DFT results

[DFT-PBEsol] ordered Cu2Sb0.5As0.5 (#99): near-Fermi-level density of states (DOS, window half-width ≈ 0.4 eV) = 0.293 states/eV per atom
[DFT-PBEsol] In2SeS2 (#9), Cl substituting for Se, 12.5% Cl substitution: a = 12.20 angstrom, unit-cell parameter b = 7.033 angstrom, unit cell dimension c = 7.386 angstrom, average distance from the impurity site to the 3 nearest atoms = 2.852 angstrom, volume change per atom = -0.337 %
[MACE-MPA-0 (machine-learned potential)] beta-silicon nitride (#176), O substituting for N (site 1 of 2), sublattice concentration 1/16: substitution energy E_sub = -1.8 eV
[PBE+D3(BJ)] K2NiF4-type rubidium tetrachlorocadmate: enthalpy of formation = -1.7 eV per atom
[DFT-r2SCAN] WFe2B3 (Amm2), neutral W vacancy, 36-atom cell, from the pure elements (remark: doubtful: it includes the strain energy of another functional's geometry): defect formation energy = 1.7 eV
[GFN1-xTB (tight binding)] In2Ga3AlAsP5 (P1): atomic volume = 23 Å³/atom
[PW91] B3As2Sb (#156), (11-20) slab, 3.5 Å slab: CBM depth below vacuum = 4.1 eV
[DFT (LDA)] Ti2Pt2GeSi (#160), (11-20) slab, 8.3 Å slab: CBM depth below vacuum = 4.4 eV
[PBE0@PBE] MgH2WO5 (P-1): calculated energy band gap = 7.3 eV
[PET-OMat-S (machine-learned potential)] Co2Pd3PtNi2 (#38): atomic volume = 13 Å³/atom
[rev-vdW-DF2] NbMoSSe3 (P3m1), Ta substituting for Nb (next to 3 S and 3 Se), 16.7% Ta: near-Fermi-level density of states (DOS, window half-width ≈ 0.4 eV) = 0.372 states/eV per atom
[MACE-MPA-0 (machine-learned potential)] V4C3N (Pm-3m), neutral N vacancy, 32-atom cell, from the pure elements: defect formation energy = 0.7 eV
[PBE+D3(BJ)] epsilon-InSe (P-6m2), sheet, 1 layer: CBM depth below vacuum = 4.3 eV [measured: InSe (layered, R3m): electron affinity = 4.45 eV (few layers)]
[revPBE+D3(BJ)] Bi2Sb2S3Te2Se (#8), 2D sheet, 1-layer slab (remark: doubtful): IP = 5.0 eV
[DFT-PBEsol] MgInAlO4 (R3m), (11-20) surface, 8.2 Å film: IP = 5.8 eV
[DFT-PBE] FeNi2Al3 (P-3m1): near-Fermi-level density of states (DOS, window half-width ≈ 0.4 eV) = 0.609 states/eV per atom